Computed values

Q: What does HSE give for FeCaOTe (#11) (under biaxial strain of +2% in the (001) plane)?
A: The largest on-site spin moment is 3.539 μ_B.

Task: estimate the GGA-PBEsol result for PbSnLa<sub>4</sub>O<sub>10</sub> (#10) (+1.5% [010] uniaxial strain).
Answer: electron effective mass 0.38 mₑ

Task: estimate the MGGAC result for MnFeO<sub>3</sub> (#11) (P = 8 GPa).
Answer: magnetization M 1.40 Bohr magnetons per atom

Q: What does r²SCAN give for Ni<sub>4</sub>VS<sub>4</sub> (#121)?
A: The volume per atom is 15.1 Å^3/atom.

Task: estimate the HSE12 result for C6F4I2 (P21/c) (at 1 GPa).
Answer: theoretical E<sub>g</sub>^dir 4.398 eV

Q: What does HSE06+D3 give for face-centered cubic argon?
A: The theoretical band gap is 10.18 eV.
In the lab, Ar (Fm-3m) shows a band gap of 14.2 eV (exciton series limit in absorption and reflection).

Task: estimate the HSE result for ordered Hf<sub>0.5</sub>Ti<sub>0.5</sub>Rh<sub>3</sub> (#123) (under biaxial strain of -1.2% in the (001) plane).
Answer: theoretical band gap 0.00 eV

Q: What does GGA-PBEsol give for Sr2Ni2As2N (C2/m) (+1% uniaxial strain along [001])?
A: The volume per atom is 18.3 Å^3/atom.

Task: estimate the PET-OMat-S (machine-learned potential) result for Li3Mg (Fm-3m).
Answer: volume per atom 20.1 Å^3/atom

Q: What does MACE-MPA-0 (machine-learned potential) give for Na2TaBiO6 (R3)?
A: The formation energy per atom is -2.00 eV atom⁻¹.

Q: What does MACE-MPA-0 (machine-learned potential) give for Ta3W3Mo2 (Cmm2)?
A: The formation energy per atom is -0.05 eV atom⁻¹.

Task: estimate the SCAN+rVV10 result for HfPbK<sub>2</sub>Se<sub>4</sub> (#10).
Answer: theoretical E<sub>g</sub>^dir 0.858 eV

Q: What does GGA-PBEsol give for MgLa<sub>2</sub>N<sub>3</sub> (#71) (remark: without LO-TO splitting)?
A: The highest optical phonon frequency at Γ is 676 1/cm.

Q: What does PET-OMat-S (machine-learned potential) give for KTlZn2P2 (P-3m1) (on the lattice of RbTlZn2P2)?
A: The bulk modulus B is 33 GPa.

Task: estimate the PBEsol+SOC result for CoNi4Al5 (P3m1) (at 8 GPa).
Answer: electronic density of states near the Fermi level (within about 0.2 eV) 0.670 states/eV per atom, largest on-site spin moment 0.975 μ_B and largest single-atom μ<sub>orb</sub> (magnitude) 0.061 μ_B

Task: estimate the GGA-PBEsol result for V<sub>2</sub>WO<sub>6</sub> (#5) (remark: not the ground state).
Answer: volume per atom 20.0 Å^3/atom
Measurements on V2WO6 (P42/mnm) find a volume of 10.54 Å³/atom (diffraction).

Task: estimate the GGA-PBEsol result for Ga<sub>4</sub>N<sub>2</sub>AsSb (#156).
Answer: electronic density of states near the Fermi level (within about 0.2 eV) 0.219 states/eV per atom

Q: What does M05 give for Ba2PdS (R-3m)?
A: The theoretical E<sub>g</sub>^dir is 1.668 eV.

Task: estimate the GW (G0W0 from PBE) result for BiCuO<sub>2</sub> (#11) (under biaxial strain of -2.25% in the (001) plane).
Answer: theoretical E<sub>g</sub>^dir 1.545 eV

Task: estimate the DFT-LDA result for UPS (#139) (remark: doubtful: it includes the strain energy of another functional's geometry).
Answer: formation energy per atom -1.23 eV atom⁻¹

Task: estimate the DFT-LDA result for Ni<sub>7</sub>Ta (#187).
Answer: formation energy per atom -0.17 eV atom⁻¹

Q: What does HSE06+D3 give for C2H8FN4O4P (Cc) (-1.5% uniaxial strain along [001])?
A: The longest F–X distance (X = first-shell neighbor) is 1.572 Å and the average transverse strain is 0.405 %.

Task: estimate the HSE result for K3TaSeTe3 (R3m) (+0.5% uniaxial strain along [0001]).
Answer: electron effective mass 0.97 mₑ

Task: estimate the r²SCAN result for CuAg (#11).
Answer: unit-cell parameter a 6.839 Å, cell parameter along the b axis 2.797 Å, unit-cell parameter c 6.933 Å, mass density 9.845 g/cm³, nearest-neighbor distance averaged over all atoms 2.582 Å and conventional-cell β 119.3 degrees
In experiments on CuAg (amorphous), the density is 9.75 g/cm³ (metallic glass).

Q: What does M06-HF give for Hg<sub>2</sub>Ag<sub>3</sub>CuSi<sub>2</sub>S<sub>8</sub> (#1) (P = 1 GPa)?
A: The theoretical E<sub>g</sub>^dir is 7.032 eV.

Task: estimate the rev-vdW-DF2 result for TeSeO4 (P-1).
Answer: volume per atom 15.5 Å^3/atom
Experimentally, TeSeO4 (P1) has a volume of 15.14 Å³/atom (diffraction).

Task: estimate the r2SCAN+D4 result for MgCdB4 (Pmmm).
Answer: theoretical band gap 0.00 eV

Q: What does r²SCAN give for PbCs<sub>2</sub>Te<sub>2</sub> (#72) (under biaxial strain of +1.2% in the (001) plane) (remark: doubtful)?
A: The electron effective mass is 1.44 mₑ.

Task: estimate the r2SCAN+D3(BJ)-ATM result for C<sub>8</sub>H<sub>5</sub>ClN<sub>4</sub> (#2).
Answer: theoretical band gap 2.95 eV

Q: What does GGA-PBEsol give for Bi<sub>2</sub>AuNi<sub>9</sub> (#123) (at the lattice parameters of Ni<sub>9</sub>AuSn<sub>2</sub>)?
A: The electronic density of states near the Fermi level (within about 0.4 eV) is 1.156 states/eV per atom, the spin polarization near the Fermi level is -9.02 % and the largest on-site spin moment is 0.227 μ_B.

Task: estimate the MACE-MPA-0 (machine-learned potential) result for Hf5RhNi4 (P4/mmm).
Answer: volume per atom 16.5 Å^3/atom

Q: What does HSE give for Ga<sub>2</sub>Al<sub>2</sub>BaO<sub>7</sub> (#176)?
A: The unit-cell parameter a is 5.014 Å, the unit-cell parameter c is 13.45 Å, the mass density is 5.021 g/cm³, the nearest-neighbor distance averaged over all atoms is 1.887 Å, the minimum first-shell distance around Ba is 2.782 Å and the longest Ba–X distance (X = first-shell neighbor) is 2.895 Å.